Calculated properties

* Sb3GaSe4Te2, free-standing 2D crystal: TPSS (remark: doubtful) ionization energy 5.12 eV
* AlBN2, (11-20)-oriented film, about 7 Å thick, with Sb for the outermost N: PBE+D3(BJ) ionization energy 4.94 eV
* Cs2SnI6 (111) surface (Fm-3m), 20.9 Å film: DFT (PBE) ionization energy 5.70 eV; vs experimental value: Cs2SnI6 (Fm-3m): ionisation energy = 5.94 eV (powder, 300 K, UPS)
* alpha-Sn (001) surface, 10.0 Å film, hydrogen-capped: DFT (PBE) ionization energy 4.84 eV
* rutile GeO2 (P42/mnm), (110) surface, 9.4 Å film: DFT (PBEsol) ionization energy 7.66 eV
* Bi2O2Te (101) surface (I4/mmm), 7.6 Å film: PBEsol+D3(BJ) ionization energy 4.06 eV
* Tl2O (R-3m), free-standing 2D crystal, 4 layers: r²SCAN+rVV10 ionization energy 4.94 eV
* GaP (110) surface, 9.6 Å film: HSE06@PBE ionization energy 5.75 eV; vs experimental value: ionisation energy = 5.98 eV (single crystal, (110) face, 1x1 surface)
* InGaSe2 (Cm), free-standing 2D crystal, 1 layer: HSE06@PBE ionization energy 6.24 eV
* α-quartz SiO2 (0001) surface, 5.5 Å film: DFT-LDA ionization energy 8.55 eV; vs experimental value: SiO2 (amorphous): ionisation energy = 9.4 eV
* Hf4S4Te3Se, free-standing 2D crystal: r2SCAN meta-GGA ionization energy 5.12 eV
* InGa2Sb2As (11-20) surface (P3m1), 4.3 Å film: DFT (PBE) ionization energy 4.77 eV